Simulation summary

compound & space group & case & experimental value & theory & remark & result \\
\hline
Ti8Al4C3N & P2/m & neutral N interstitial, 32-atom cell & - & DFT (r2SCAN) & - & max. displacement of host atoms 0.176 angstrom \\
Rb3NbSeSTe2 & Cm & - & - & HISS & - & directionally averaged hole effective mass (harmonic mean) 0.960 m₀; Voigt–Reuss–Hill shear modulus 5.25 GPa; Hill Young's modulus EH 13.85 GPa; highest Γ-point phonon frequency of the simulation cell 465.8 cm^-1; enthalpy of mixing ΔH_mix from the Fmm2 end members Rb3NbSe2Te2 and Rb3NbS2Te2 -1.005 meV/atom; ν (Hill average) 0.319 \\
K3Ta2PbO9 & P-3m1 & neutral lead-on-tantalum antisite defect (Pb_Ta), 30-atom supercell & - & DFT (LDA) & - & density of electronic states g(E) within roughly 0.4 eV on either side of the Fermi level 0.559 states/eV per atom \\
Mg2Si & Fm-3m & (311) surface, 22.9 Å film & - & N12 & - & work function Φ 3.5 eV \\
Ni3C & P6322 & (11-20) surface, 9.0 Å film & - & r²SCAN+rVV10 & - & density of electronic states g(E) within roughly 0.2 eV on either side of the Fermi level 0.675 states/eV per atom \\
Ta3Nb2TiC6 & P1 & - & - & DFT (r2SCAN) & - & cell length a 3.147 angstrom; b 5.447 angstrom; lattice parameter c 8.323 angstrom \\
Heusler TaCo2Al & - & palladium at the cobalt position (Pd_Co), on 1 of 16 sublattice sites & - & OFR2 & - & density of electronic states g(E) within roughly 0.4 eV on either side of the Fermi level 0.288 states/eV per atom; spin polarization P close to the Fermi level 40.23 %; cell spin magnetic moment 17 μB; maximum local spin moment 1.160 μB \\
Ta3Nb4Mn & P4/mmm & - & - & SevenNet-0 (machine-learned potential) & - & B0 197 GPa \\
HfPdNiAl & P-6m2 & - & - & r²SCAN+rVV10 & - & density of electronic states g(E) within roughly 0.4 eV on either side of the Fermi level 0.511 states/eV per atom \\
m-hafnium(IV) oxide (100) surface & - & 5.0 Å thick layer & HfO2 (phase not stated): electron affinity = 2.7 eV & hybrid DFT (HSE06) & - & CBM depth below vacuum 3.1 eV \\
AuCu3 & P63/mmc & neutral vacant gold site (Va_Au), 24-atom supercell, Au-rich conditions & - & DFT (LDA) & doubtful: it includes the strain energy of another functional's geometry & formation energy E_f 2.6 eV \\
Cu2InAlSe4 & I-42m & thallium at the indium position (Tl_In), on 1 of 4 sublattice sites & - & vdW-DF-cx & doubtful: it includes the strain energy of another functional's geometry & substitution energy 0.9 eV \\
MnRh2Al & Fm-3m & (110) surface, 4.2 Å film & - & HISS & doubtful & spin polarization P close to the Fermi level -29.96 % \\
Ga2GeTe & I-42d & (110) surface, 12.6 Å film & - & DFT-PBEsol & - & CBM depth below vacuum 4.1 eV \\
gadolinium sesquioxide & - & (11-20) slab, approximately 7 Å thick & - & DFT-PBEsol & - & magnetic moment 2.8 μB per atom \\
Hf2WAl2Ga & C2/m & - & - & HISS & - & volume per atom 17 Å^3/atom \\
Y2Pd5Si2 & P4/mmm & - & - & DFT-PBEsol & - & density of electronic states g(E) within roughly 0.4 eV on either side of the Fermi level 0.349 states/eV per atom \\
LaScO3 & P21/m & (001) surface, 19.2 Å film & bulk LaScO3 (Pnma): band gap = 6.0 eV (onset of optical conductivity) & hybrid DFT (HSE06) & - & calculated Eg^dir 4.834 eV \\
RbLiBr2 (100) surface & P4/nmm & 10.0 Å thick layer & - & hybrid DFT (HSE06) & - & average nearest-neighbour interatomic distance 2.733 angstrom; slab thickness between the outermost nuclei 8.147 angstrom; shortest interatomic distance d_min 2.436 angstrom \\
Hf2Nb2CN3 & P4/mmm & Ti substituting for Hf (next to 6 N), 1 in 8 & - & MS-B86bl & doubtful: it includes the strain energy of another functional's geometry & substitution energy 0.2 eV \\
MgZn2WN4 & I-42m & (100) surface, 7.0 Å film & - & N12 & doubtful: it includes the strain energy of another functional's geometry & γ_surf 2.2 J m-2 \\
La3Cu2Al3 & P21/m & zinc at the aluminum position (Zn_Al) (9-fold site), on 1 of 12 sublattice sites & - & hybrid DFT (HSE06) & - & substitution energy 0.3 eV \\
Si4C & I41/amd & arsenic at the silicon position (As_Si) (next to 2 C), on 1 of 40 sublattice sites & - & DFT (LDA) & doubtful: it includes the strain energy of another functional's geometry & substitution energy 0.7 eV \\
Cu3In7 & Im-3m & neutral copper-on-indium antisite defect (Cu_In) (4-fold site), 40-atom supercell, Cu-rich conditions & - & SOGGA & doubtful: it includes the strain energy of another functional's geometry & formation energy E_f 0.9 eV \\